Calculated properties

orthorhombic Ir3Co5 (Fmm2, #42) by SevenNet-0 (machine-learned potential) (remark: without LO-TO splitting) => highest optical phonon frequency at Γ 228 cm^-1
In2GaSb3S9, sheet by HSEsol (remark: doubtful) => ionization potential (IP) 5.97 eV
HfZr2GeO8 (P2/m) by PBEsol => m_e* 0.63 m_0
orthorhombic AlB3N4 (Imm2, #44), at 1 gigapascals by GFN1-xTB (tight binding) (remark: doubtful: it relaxed to a cell whose proportions differ from the given one's by over 8%) => cell volume per atom 10.8 A^3/atom
Mo2IrCu (Pmm2), at 6 GPa by PBEsol => unit-cell parameter a 2.687 Å, b lattice parameter 4.331 Å, lattice parameter c 4.725 Å, crystallographic density D_x 13.52 g/cc, mean nearest-neighbor separation 2.661 Å, minimum first-shell coordination distance d_min of Ir 2.650 Å
Pb2ZrTiO6 (P4/mmm) by PBEsol => unit-cell parameter a 5.684 Å, lattice parameter c 4.061 Å, crystallographic density D_x 8.220 g/cc, mean nearest-neighbor separation 2.149 Å
trigonal Hg6S2Se3Te (P3m1, #156) by PET-MAD-S 1.6 (machine-learned potential) => c44 11.12 GPa, Poisson's ratio from the Hill-averaged bulk and shear moduli 0.368, polycrystalline longitudinal sound velocity 2.904 km s⁻¹, aggregate shear-wave velocity V_S 1.328 km s⁻¹, θ_D from elastic constants 144.3 K
monoclinic ordered Ta0.125Nb0.875C (P2/m, #10) by PBEsol => crystallographic density D_x 8.752 g/cc, mean nearest-neighbor separation 2.220 Å, unit-cell parameter a 5.450 Å, b lattice parameter 3.142 Å, lattice parameter c 10.43 Å, angle β between the conventional lattice vectors a and c 99.98 degrees
IrRuNi6Si8 (Pm) by LAK (remark: doubtful: it includes the strain energy of another functional's geometry) => formation energy -0.40 eV per atom
MoVS4 (P-6m2) by PBE+D3(BJ) => net magnetization 0.13 μB per atom
SnReS2Se2, freestanding sheet by optB86b-vdW => near-Fermi-level density of states (DOS, window half-width ≈ 0.2 eV) 0.224 states/eV per atom
monoclinic VMoSi4 (C2/m, #12) by PBEsol => formation energy -0.56 eV per atom
tetragonal Y4Pd4AlBi (P4/m, #83), uniaxially strained by +1.5% along [100] by PW91 (remark: doubtful) => elastic strain energy 1.380 meV per atom
orthorhombic BaPbZr2O6 (Pmm2, #25) by PBEsol (remark: doubtful) => direction-averaged hole mass m_h (harmonic mean) 1.675 m_0
W3ReSe8 (P-6m2), +1.6% uniaxial strain along [11-20] by HSE06 => net magnetization 0.07 μB per atom
gallium(III) arsenide by PBE => crystallographic density D_x 5.062 g/cc, mean nearest-neighbor separation 2.488 Å, unit-cell parameter a 5.747 Å, average distance from the As site to its 4 nearest neighbors 2.488 Å [experimental value: density = 5.3 g/cm³ (zincblende, 300 K), a = 5.653 Å (zincblende, 300 K)]
tetragonal ordered SrHf0.5Zr0.5O3 (I4/m, #87), (110) biaxial strain, ε = -3% by MACE-MPA-0+D3(BJ) (machine-learned potential) => cell volume per atom 13.4 A^3/atom
hexagonal Co6ZrSiGe5 (P-6m2, #187) by PBE => cell volume per atom 13.2 A^3/atom
tetragonal SnCSi6 (P-42m, #111) by SevenNet-l3i5 (machine-learned potential) => c44 47.54 GPa, Poisson's ratio from the Hill-averaged bulk and shear moduli 0.326, empirically estimated Vickers hardness 5.450 GPa, polycrystalline longitudinal sound velocity 6.550 km s⁻¹, aggregate shear-wave velocity V_S 3.326 km s⁻¹, θ_D from elastic constants 415.6 K
fcc molybdenum by PBE+SOC => near-Fermi-level density of states (DOS, window half-width ≈ 0.2 eV) 1.308 states/eV per atom, mean Fermi velocity ⟨v_F⟩ 5.246 10⁵ m/s, E − E_bcc 425.0 meV per atom
rhombohedral ordered Hg0.5Zn0.5S0.5Se0.5 (R3m, #160), (0001) biaxial strain, ε = -1% by Stillinger-Weber (force field) => cell volume per atom 23.5 A^3/atom
ThCu2H2 (P6/mmm) by PET-OMat-S (machine-learned potential) => formation energy -0.27 eV per atom
rhombohedral ordered InAs0.4Sb0.6 (R3m, #160), at 2 gigapascals by PBEsol => calculated bandgap energy 0.00 eV [experimental value: InAs0.4Sb0.6 (alloy, F-43m) at ambient pressure: optical gap = 0.1 eV (298 K, approximate composition of gap minimum; may be raised by Moss-Burstein shift, optical absorption)]
trigonal ordered ZrSe0.5Te1.5 (P3m1, #156), P3m1 chemical order, 20% hetero-pairs by PBE+D3(BJ) => near-Fermi-level density of states (DOS, window half-width ≈ 0.4 eV) 0.459 states/eV per atom
orthorhombic ordered Zr2Ta0.5Nb0.5MoN4 (Fmm2, #42) by PET-MAD-S 1.6 (machine-learned potential) => cell volume per atom 11.1 A^3/atom
GeBi2Te4, freestanding sheet, biaxially strained in plane by -0.5% by PBE (remark: doubtful) => ionization potential (IP) 4.59 eV
AuPdCo2Ge4 (Pm) by r2SCAN => near-Fermi-level density of states (DOS, window half-width ≈ 0.2 eV) 0.409 states/eV per atom
rhombohedral NiPt (R-3m, #166), (0001) biaxial strain, ε = +1% by PBE => strain component in the direction normal to (0001) -0.752 %
triclinic Li2H6SeSO10 (P1, #1) by PBEsol => unit-cell parameter a 5.361 Å, b lattice parameter 5.460 Å, lattice parameter c 7.614 Å, crystallographic density D_x 2.451 g/cc, mean nearest-neighbor separation 1.326 Å, minimum first-shell coordination distance d_min of Se 1.632 Å
hexagonal ordered W0.5Mo0.5Se2 (P-6m2, #187) by GW (G0W0@PBE) => calculated E_g^dir 1.791 eV [experimental value: W0.5Mo0.5Se2 (alloy, P63/mmc): smallest direct gap = 1.6 eV (80 K, reflectance)]
trigonal ordered HfS0.25Se1.25Te0.5 (P3m1, #156) by LDA => calculated bandgap energy 0.00 eV
rhombohedral ordered LiTa0.5Nb0.5O3 (R3, #146), (11-20) biaxial strain, ε = +2.25% by PBE => direction-averaged hole mass m_h (harmonic mean) 1.914 m_0